r2SCAN run on rhombohedral Au₃In (space group R3̄m) finished: incompressibility = 128 GPa
r2SCAN run on hexagonal Ba₃Zr₃O₆(BO₃)₂ (space group P6̄2m) finished: incompressibility = 137 GPa
PBE run on cubic molybdenum mononitride (MoN) (space group Pm3̄m) finished: incompressibility = 313 GPa; vs observed: MoN (P63mc): bulk modulus 345 GPa (powder, synchrotron X-ray diffraction in a diamond anvil cell)
r2SCAN run on Ni2SiP (space group Pmn21) finished: incompressibility = 163 GPa
r2SCAN run on tetragonal Li₅Mg₂Cd₃P₅ (space group I4̄m2) finished: incompressibility = 58 GPa
r2SCAN run on LaCu4Si2 (space group Cmmm) finished: incompressibility = 118 GPa
r2SCAN run on orthorhombic YSbTe (space group Pnma) finished: incompressibility = 62 GPa
PBE run on MgBe4BN2 (space group R-3m) finished: incompressibility = 165 GPa
r2SCAN run on half-Heusler ZrRuSb finished: incompressibility = 148 GPa
PBE run on monoclinic Hf₄Ta₂V₇Mo₅ (space group C2/m) finished: incompressibility = 186 GPa
PBE run on Zr2Re3Ru (space group P63/mmc) finished: incompressibility = 242 GPa
r2SCAN run on orthorhombic VFeB₃ (space group Cmcm) finished: incompressibility = 277 GPa
r2SCAN+rVV10 run on orthorhombic LiEuSb (space group Pnma) finished: incompressibility = 39 GPa
r2SCAN run on cubic ytterbium monoxide (YbO) (space group Fm3̄m) finished: incompressibility = 132 GPa; vs observed: bulk modulus 130 GPa (give or take 10, by x-ray diffraction under pressure)
r2SCAN run on CeMgCoIn4 (space group P4/mmm) finished: incompressibility = 60 GPa
r2SCAN run on triclinic RbNaV₂O₆ (space group P1̄) finished: incompressibility = 24 GPa
r2SCAN+rVV10 run on orthorhombic barium zinc fluoride (BaZnF₄) (space group Cmc2₁) finished: incompressibility = 63 GPa
r2SCAN run on tetragonal HgCd₂F₆ (space group I4/mmm) finished: incompressibility = 110 GPa
r2SCAN+rVV10 run on ThSeS (space group P21/c) finished: incompressibility = 53 GPa
PBE run on DyReB2 (space group Pnma) finished: incompressibility = 207 GPa
r2SCAN run on cubic Ti₃Ge (space group Pm3̄m) finished: incompressibility = 132 GPa
r2SCAN+rVV10 run on jeppeite (potassium hexatitanate) (space group C2/m) finished: incompressibility = 131 GPa
r2SCAN run on tetragonal RbLaBe₄P₄ (space group P4/mmm), no spin finished: incompressibility = 61 GPa
r2SCAN run on Y2ScC4S (space group Immm) finished: incompressibility = 114 GPa